Computed values

Calculations on monoclinic Ta2W6Cr3 (C2/m) with HSE06 hybrid DFT yield a calculated band gap of 0.00 eV.

Calculations on orthorhombic ZrSnO3 (Amm2) with HSE06 hybrid DFT yield an onset of strong absorption (10 per μm) of 3.678 eV, a reflectance at 589 nm of 15.76 %, a refractive index at 589 nm of 2.317, an extinction coefficient at 589 nm of 0.000, a refractive index at 193 nm of 2.748 and an extinction coefficient at 193 nm of 0.883.

Calculations on LiPd2 (Fd-3m) with DFT (PBEsol) yield a density of states within about 0.2 eV of the Fermi level of 0.458 states/eV per atom, a shear modulus (Hill average) of 53.51 GPa, a Young's modulus (Hill average) of 137.8 GPa, an elastic constant C11 of 157.0 GPa, an elastic constant C12 of 84.07 GPa and an elastic constant C44 of 69.20 GPa.

With rSCAN, we obtain for tetragonal Fe2TeS6 (P42/mnm) a magnetic moment of 0.67 μB/atom.

With HSE06 hybrid DFT, we obtain for orthorhombic cadmium manganite (Imma) a formation energy of -1.51 eV/atom.

Calculations on cubic NbTa3Cs4O12 (Im-3m) with DFT (PBEsol) yield a formation energy of -2.48 eV/atom.

With rev-vdW-DF2, we obtain for monoclinic zirconium tritelluride (P21/m) a volume of 29.0 Å³/atom. As measured, it has a volume of 28.95 Å³/atom (293 K, diffraction).

Calculations on orthorhombic Sn4AgAu (Imma) with DFT-LDA (remark: doubtful: it includes the strain energy of another functional's geometry) yield a formation energy of -0.01 eV/atom.

Calculations on tetragonal Ni4Pt4Fe (I4/mmm) with DFT (PBEsol) yield a calculated band gap of 0.00 eV.

With DFT (PBEsol), we obtain for hexagonal Al3NiPdPtZr3 (P-62m) a volume of 16.8 Å³/atom.

Calculations on hexagonal InAl5Zr12N6 (P-62m) with PET-OMat-S (machine-learned potential) yield a formation energy of -1.12 eV/atom.

With r2SCAN meta-GGA, we obtain for C8H8O2Se2 (P-1) (remark: doubtful) a hole mass (harmonic mean over directions) of 3.897 m_e.